DFT results

(0 1 0)-oriented PtPd5 surface (space group C2/m), 16.5 Å thin film / r²SCAN / work function: 4.90 eV
Sc4WRu5 (space group P4/mmm), (101) surface, 12.3 Å film / OFR2 (remark: doubtful: it includes the strain energy of another functional's geometry) / surface energy: 2.47 J/m²
(1 0 0)-oriented CaAg2Zn2 surface (space group I4/mmm), 6.3 Å thin film / LDA / density of states within about 0.2 eV of the Fermi level: 0.391 states/eV per atom
RbMgCl3 (space group Pm-3m), neutral Cl vacancy, 40-atom cell, from the pure elements / LDA (remark: doubtful: it includes the strain energy of another functional's geometry) / defect formation energy: 4.65 eV
nickel disilicide (NiSi2) (space group Fm-3m) / r²SCAN / volume: 13.0 Å³ per atom [expt.: volume = 13.17 Å³/atom (diffraction)]
tantalum nitride (TaN) (space group I4_1md), N-site S, 1/18 substitution / LDA (remark: doubtful: the k-points may have missed a band edge, or a crossing of bands) / calculated widest gap near the Fermi level: 0.364 eV / calculated gap between filled and empty levels: 0.000 eV [expt.: undoped TaN (ε, hexagonal B35): band gap = 0 eV (a metal, no gap)]
Mg4Pb4S7Se (space group C2/m), neutral Pb vacancy defect (site 2 of 2), 32-atom supercell / HSE06 / calculated widest gap near the Fermi level: 1.373 eV / calculated gap between filled and empty levels: 0.121 eV
(1 1 0)-oriented Ru5Pt4 surface (space group I4/mmm), 11.5 Å thin film / HISS / work function: 5.04 eV
HfZrMoZn (space group F-43m), neutral Hf vacancy, 32-atom cell, from the pure elements / PET-OMat-S (machine-learned potential) / defect formation energy: 3.16 eV
BaTlAs (space group P3m1), (11-20) surface, 4.6 Å film / HSE06 / calculated band gap: 0.00 eV
AgAl6 (space group I4/mmm) / PBEsol / density of states within about 0.4 eV of the Fermi level: 0.334 states/eV per atom
(11-20)-oriented YbAl2Si2 surface (space group P-3m1), 12.4 Å thin film / PBEsol / surface energy: 1.20 J/m²
(1 0 1)-oriented tetragonal VIr surface, 8.7 Å thin film / r2SCAN+D3(BJ)-ATM / density of states within about 0.2 eV of the Fermi level: 0.796 states/eV per atom
Cs2MgBr3Cl (space group Immm) / PBEsol / transverse speed of sound in a polycrystal: 1.420 km/s / elastic Debye temperature: 145.8 K
FeNiB (space group Pnma), B-site Ga, with 25% gallium / PBEsol / density of states within about 0.4 eV of the Fermi level: 0.664 states/eV per atom / spin polarisation near the Fermi level: -44.05 % / net spin moment of the cell: 9.571 μB / largest spin moment on one atom: 2.386 μB
K2MnH6 (space group Fm-3m) / PBEsol+SOC / largest spin moment on one atom: 3.053 μB / largest orbital moment on one atom, in size: 0.001 μB
MgAgBi (space group P4/nmm), Bi-site S, 1/8 substitution / MS0 (remark: doubtful: it includes the strain energy of another functional's geometry) / substitution energy: -0.62 eV
RhPt2, (001) surface slab, roughly 12 Å in thickness, outermost Pt sites occupied by Ni / PBEsol / mean distance to the nearest neighbour: 2.624 Å / height between the outermost atoms: 9.458 Å / distance from a replaced site to the nearest atom of the rest of the film: 2.557 Å
(1 1 0)-oriented Na3BrI2 surface (space group I4/mmm), 12.6 Å thin film / WC (remark: doubtful: it includes the strain energy of another functional's geometry) / surface energy: 0.12 J/m²
1T-zirconium ditelluride, Zr-site Sc, 1/9 substitution / r2SCAN+D3(BJ) / density of states within about 0.4 eV of the Fermi level: 0.213 states/eV per atom
A15 Nb3Ir, Ir-site Ge, 1/8 substitution / r²SCAN / density of states within about 0.4 eV of the Fermi level: 0.704 states/eV per atom
A15 Mo3Pt, Pt-site Pd, 1/8 substitution / r2SCAN+SOC / density of states within about 0.4 eV of the Fermi level: 0.962 states/eV per atom
ScAgSe2 (space group P-3m1) / r²SCAN / lattice constant a: 3.899 Å / lattice constant c: 6.626 Å / density: 5.915 g/cm³ / mean distance to the nearest neighbour: 2.762 Å / mean distance from Se to its 6 nearest neighbours: 2.797 Å [expt.: ScAgSe2 (orthorhombic, AgErSe2 type, P212121): density = 5.33 g/cm³ (X-ray density)]
CaAuZn3 (space group C2/c), Au-site In, 1/6 substitution / PBEsol / substitution energy: 0.85 eV